Measurements on CH4N2O (P-421m) find a highest zone-centre phonon of 3453 cm⁻¹ (film, FTIR transmission). At the r²SCAN+D3(BJ) level, urea phase I (CH₄N₂O) (under 2 GPa) (remark: without LO-TO splitting) shows a highest zone-center phonon of 3595 cm⁻¹.

According to r²SCAN+D3(BJ), triclinic C₄H₁₂P₁₀S₈ in No. 2 (under 1 GPa) (remark: without LO-TO splitting) has a highest zone-center phonon of 2714 cm⁻¹.

At the PET-OMat-S+D3(BJ) (machine-learned potential) level, trigonal Ga₃Se₂S in No. 156 (remark: without LO-TO splitting) shows a highest zone-center phonon of 332 cm⁻¹.

According to PET-OMat-S (machine-learned potential), trigonal Hf₃NiCo₂ in No. 164 (remark: without LO-TO splitting) has a highest zone-center phonon of 167 cm⁻¹.

At the MACE-MPA-0 (machine-learned potential) level, Ag12Sn2BiP in I4/mmm (remark: without LO-TO splitting) shows a highest zone-center phonon of 125 cm⁻¹.

According to SevenNet-l3i5 (machine-learned potential), rhombohedral Co₂AgCu₃Al₂ in No. 160 (remark: without LO-TO splitting) has a highest zone-center phonon of 308 cm⁻¹.

At the PET-OMat-S (machine-learned potential) level, a sheet of Sn2SSe (remark: without LO-TO splitting) shows a highest zone-center phonon of 266 cm⁻¹.

According to SevenNet-l3i5 (machine-learned potential), trigonal Y₂Ag₄In₃ in No. 164 (remark: without LO-TO splitting) has a highest zone-center phonon of 136 cm⁻¹.

According to MACE-MPA-0 (machine-learned potential), TaZr3SnO10 in R3m (remark: without LO-TO splitting) has a highest zone-center phonon of 673 cm⁻¹.

According to LDA, rhombohedral COSe in No. 160 (remark: without LO-TO splitting) has a highest zone-center phonon of 1986 cm⁻¹.

According to LDA, tetragonal YSn₂ in No. 141 (remark: without LO-TO splitting) has a highest zone-center phonon of 172 cm⁻¹.

According to r2SCAN, tetragonal TaRuCo₂ in No. 123 (uniaxial strain ε = +2.4% along [100]) (remark: without LO-TO splitting) has a highest zone-center phonon of 241 cm⁻¹.

At the PET-OMat-S (machine-learned potential) level, TiTa4Mo in F-43m (remark: without LO-TO splitting) shows a highest zone-center phonon of 281 cm⁻¹.

According to PET-OMAD-S (machine-learned potential), rhombohedral In₄GaAs₄Sb in No. 160 (remark: without LO-TO splitting) has a highest zone-center phonon of 241 cm⁻¹.

At the SevenNet-l3i5 (machine-learned potential) level, Ag2Cu5 in R-3m (remark: without LO-TO splitting) shows a highest zone-center phonon of 263 cm⁻¹.

According to SevenNet-0 (machine-learned potential), NaCuZrTe3 in Cmcm (remark: without LO-TO splitting) has a highest zone-center phonon of 157 cm⁻¹.

At the r2SCAN level, Na9PTe3 in Pm-3m (remark: without LO-TO splitting) shows a highest zone-center phonon of 263 cm⁻¹.

According to MACE-MPA-0 (machine-learned potential), Cs2LuInI6 in P4/mmm (remark: without LO-TO splitting) has a highest zone-center phonon of 141 cm⁻¹.

At the PBEsol level, tetragonal Ta₅W₄Al in No. 123 (remark: without LO-TO splitting) shows a highest zone-center phonon of 322 cm⁻¹.

At the PET-MAD-S 1.6 (machine-learned potential) level, orthorhombic Sc₂CuAgTe₄ in No. 46 (remark: without LO-TO splitting) shows a highest zone-center phonon of 225 cm⁻¹.

According to PBEsol, rhombohedral CoAgAl₆ in No. 148 (remark: without LO-TO splitting) has a highest zone-center phonon of 398 cm⁻¹.

According to r2SCAN, orthorhombic Li₂CdSiSe₂Te₂ in No. 42 (remark: without LO-TO splitting) has a highest zone-center phonon of 407 cm⁻¹.

At the r2SCAN level, tetragonal FeCoAl in No. 107 (remark: doubtful; without LO-TO splitting) shows a highest zone-center phonon of 351 cm⁻¹.

At the PET-MAD-S 1.6 (machine-learned potential) level, monoclinic In₈Pb₂AsP₃ in No. 6 (remark: without LO-TO splitting) shows a highest zone-center phonon of 250 cm⁻¹.

At the AM05 level, tetragonal LuZrN₂ in No. 123 (remark: without LO-TO splitting) shows a highest zone-center phonon of 511 cm⁻¹.

According to PBEsol, Au3Pd7 in C2/m (remark: without LO-TO splitting) has a highest zone-center phonon of 208 cm⁻¹.

At the PET-MAD-S 1.6 (machine-learned potential) level, tetragonal CsNa₂NbO₄ in No. 121 (remark: without LO-TO splitting) shows a highest zone-center phonon of 780 cm⁻¹.

At the PBEsol level, cubic caesium hydride (CsH) in No. 221 (under biaxial strain of +1% in the (111) plane) (remark: without LO-TO splitting) shows a highest zone-center phonon of 382 cm⁻¹.

At the MACE-MPA-0 (machine-learned potential) level, monoclinic Ag₂MnSiSSe₃ in No. 8 (remark: without LO-TO splitting) shows a highest zone-center phonon of 430 cm⁻¹.

According to HSE06, ScCu3P2 in P-3m1 (remark: without LO-TO splitting) has a highest zone-center phonon of 309 cm⁻¹.

At the EAM (force field) level, WCo5PtAl in Amm2 (remark: without LO-TO splitting) shows a highest zone-center phonon of 330 cm⁻¹.

At the PET-MAD-S 1.6 (machine-learned potential) level, trigonal NaSrRhF₆ in No. 149 (remark: without LO-TO splitting) shows a highest zone-center phonon of 524 cm⁻¹.